InGa2AlO6 in R3, -1.5% uniaxial strain along [1-100]
functional: LDA
effective mass of electrons: 0.27 m_e

WMoO6 in P4cc, at 7.5 GPa
functional: GGA-PBEsol
calculated bandgap: 0.96 eV

GeSiO4 in P321, at 9 GPa
functional: HSE06@PBE
calculated direct band gap: 6.360 eV

Pd2Si in P6_3/mmc
functional: GGA-PBEsol
formation energy per atom: -0.56 eV per atom
lab value: Pd2Si (P-62m): formation enthalpy -240.2 kJ/mol, or -0.8297 eV/atom

ZnPbSe2 in P4mm, at 2 GPa
functional: vdW-DF-cx
average DOS within approximately ±0.2 eV of the Fermi level: 0.235 states/eV per atom
mean Fermi velocity ⟨v_F⟩: 4.783 10⁵ m/s

Fe6Al2SnSi3 in P3m1
functional: GGA-PBE
average DOS within approximately ±0.4 eV of the Fermi level: 0.654 states/eV per atom
spin polarisation in the vicinity of the Fermi level: -55.76 %
highest spin moment of any atom: 1.499 Bohr magnetons

1T-CrTe2
functional: LDA
average DOS within approximately ±0.2 eV of the Fermi level: 0.494 states/eV per atom
mean Fermi velocity ⟨v_F⟩: 5.124 10⁵ m/s
spin polarisation in the vicinity of the Fermi level: 57.44 %
highest spin moment of any atom: 2.327 Bohr magnetons

In2Ga2SSe3 in P3m1
functional: PBE+D3(BJ)
cell volume per atom: 26.1 Å³ per atom

Pb2AlTaO6 in P4/mmm
functional: HSE06@PBE
calculated bandgap: 2.82 eV

PbRuO3 in Pm-3m, same cell size and shape as BaRuO3
functional: GGA-PBE
remark: doubtful
net magnetic moment μ: 0.34 μ_B/atom

ordered In0.4Ga0.6N in C2
functional: GGA-PBEsol
direction-averaged hole mass m_h (harmonic mean): 0.161 m_e

Tc in Fm-3m
functional: MACE-MPA-0 (machine-learned potential)
bulk modulus B_0: 270 GPa
lab value: Tc (hcp, P63/mmc): bulk modulus 281 GPa (polycrystal, 298 K)

Cs3Sr in Pm-3m, on the lattice of Rb3Sr
functional: optB88-vdW
calculated bandgap: 0.00 eV

TaAl3 in P4/mmm
functional: GGA-PBEsol
ρλ figure of merit for basal-plane transport: 9.581 10⁻¹⁶ Ω m²
ρλ along the c-axis: 17.39 10⁻¹⁶ Ω m²

Ag2TaNbO6 in R3, +3.6% biaxial strain in the (0001) plane
functional: GGA-PBEsol
energy relative to the unstrained structure: 20.30 meV per atom
mean in-plane stress (negative in compression): 7.396 GPa

SbAlPAs in Pmm2
functional: PET-OMAD-S (machine-learned potential)
formation energy per atom: -0.05 eV per atom

1T-PdTe2, at p = 4 GPa
functional: PET-MAD-S 1.6 (machine-learned potential)
cell volume per atom: 23.5 Å³ per atom
lab value: PdTe2 (P-3m1) at ambient pressure: volume 23.90 Å³/atom (113 K, diffraction)

Ir3Co7 in P3m1, at p = 2.5 GPa
functional: r²SCAN
relative volume variation: -0.969 %

rock-salt SrS in Fm-3m
functional: GW (G0W0@PBE)
calculated direct band gap: 4.533 eV
lab value: smallest direct gap 4.83 eV (NaCl type, single crystal, 2 K, direct gap at X point)

Ru3PtPdNi in Pmm2
functional: GGA-PBE
ρ_calc: 13.21 g/cc
avg. NN distance r_NN: 2.569 Å
lattice parameter a: 2.692 Å
lattice parameter b: 3.858 Å
cell length c: 8.029 Å
mean bond length between the Ru site and its 12 nearest neighbours: 2.699 Å

HfSiC2 in P6_3mc, (0001) in-plane biaxial strain of +1.5%, no out-of-plane cell relaxation
functional: GGA-PBE
remark: without LO-TO splitting
ω_max(Γ): 779 cm^-1

PtTe2, sheet
functional: GGA-PBE
ionization energy: 4.78 eV

WGeSi in I4mm
functional: PET-OMat-S (machine-learned potential)
elastic modulus C44: 142.5 GPa
Poisson's ratio (Voigt–Reuss–Hill average): 0.205
longitudinal wave velocity of the polycrystalline aggregate: 5.878 km s⁻¹
transverse acoustic velocity v_T in polycrystalline form: 3.580 km s⁻¹
Θ_D (elastic): 482.6 K

CaFeOS in Cmc2_1, at p = 4 GPa
functional: revTPSS
highest spin moment of any atom: 3.046 Bohr magnetons

Li2PbMgP2O8 in P-3
functional: GGA-PBE
cell volume per atom: 11.1 Å³ per atom

La2FeAlO6 in Fm-3m
functional: MACE-MPA-0 (machine-learned potential)
Hill-averaged shear modulus G_H: 97.85 GPa
Young's modulus (Voigt–Reuss–Hill average): 244.6 GPa
elastic modulus C11: 279.8 GPa
elastic modulus C12: 104.8 GPa
elastic modulus C44: 105.4 GPa
Poisson's ratio (Voigt–Reuss–Hill average): 0.250

Na2CrO2 in Immm
functional: GGA-PBE
cell volume per atom: 13.9 Å³ per atom

MoWSSe3 in P3m1, -1.5% uniaxial strain along [0001]
functional: GFN1-xTB (tight binding)
remark: doubtful: it relaxed to a cell whose proportions differ from the given one's by over 8%
cell volume per atom: 18.5 Å³ per atom

ZnZrN2 in Ima2
functional: GGA-PBE
direction-averaged hole mass m_h (harmonic mean): 0.779 m_e

B2 TiZn in Pm-3m
functional: GGA-PBE
remark: without LO-TO splitting
ω_max(Γ): 224 cm^-1

ordered In0.25Al0.75As in Cm, +2% strain along [001], no Poisson relaxation
functional: GGA-PBEsol
calculated direct band gap: 0.989 eV

Sn5Ge6Si3 in R3m, (0001) biaxial strain, ε = -1%
functional: PET-OMat-S+D3(BJ) (machine-learned potential)
cell volume per atom: 26.1 Å³ per atom